formula, symmetry, system, method, remark, result, observed
HfZr4N5(0 1 0) surface, Immm, film thickness 9.1 Å, vdW-DF, doubtful, density of states within about 0.2 eV of the Fermi level 0.460 states/eV per atom, -
Ge2S3Se, -, 2D sheet, GGA-PBE, doubtful, electron affinity 5.66 eV, -
PtCu2(11-20) surface, P-3m1, film thickness 5.4 Å, MEAM (force field), -, surface energy 1.73 J/m², -
V2HfSi(1 1 0) surface, Fm-3m, film thickness 6.5 Å, GGA-PBEsol, doubtful, surface energy 2.15 J/m², -
half-Heusler NiZnSb(1 1 0) surface, -, film thickness 4.1 Å, GGA-PBEsol, -, surface energy 1.06 J/m², -
MgZn4O5, C2/m, -, GGA-PBEsol, -, lattice constant a 9.974 Å; lattice constant b 3.013 Å; lattice constant c 7.367 Å, -
rock-salt strontium monotelluride(1 1 0) surface, -, film thickness 14.0 Å, GGA-PBE, -, surface energy 0.63 J/m², -
umangite (Cu3Se2), -, "(1 0 0) facet, film thickness 12.5 Å", GGA-PBEsol, -, work function 5.49 eV, -
rock-salt tin monotelluride, -, -, GGA-PBEsol, -, volume 31.1 Å³ per atom, volume = 31.55 Å³/atom (diffraction)
MgZnSi2O6, Cm, -, MACE-MPA-0 (machine-learned potential), -, bulk modulus 152 GPa, -
3C-germanium carbide, -, -, GGA-PBE, -, density 5.715 g/cm³; mean distance to the nearest neighbour 1.999 Å; mean distance from C to its 4 nearest neighbours 1.999 Å; mean distance from Ge to its 4 nearest neighbours 1.999 Å, -
CdZnO2(0 1 0) surface, Cm, film thickness 3.4 Å, GGA-PBE, -, ionization potential 5.65 eV, -
2H-lanthanum(II) bromide, -, "Sr at the La position (Sr_La), substituted fraction x = 1/8", optB88-vdW, doubtful, density of states within about 0.4 eV of the Fermi level 0.812 states/eV per atom, -
NiB, Cmcm, "(001) surface, 5.9 Å film", GGA-PBEsol, -, mean distance to the nearest neighbour 1.919 Å; distance between the film's outermost nuclei 4.356 Å; shortest distance between two atoms 1.786 Å, -
Ru5Rh2(1 0 0) surface, C2/m, film thickness 4.4 Å, GGA-PBEsol, -, density of states within about 0.2 eV of the Fermi level 1.523 states/eV per atom, -
NaLiTaNbO6, Cm, -, GGA-PBE, -, volume 15.8 Å³ per atom, -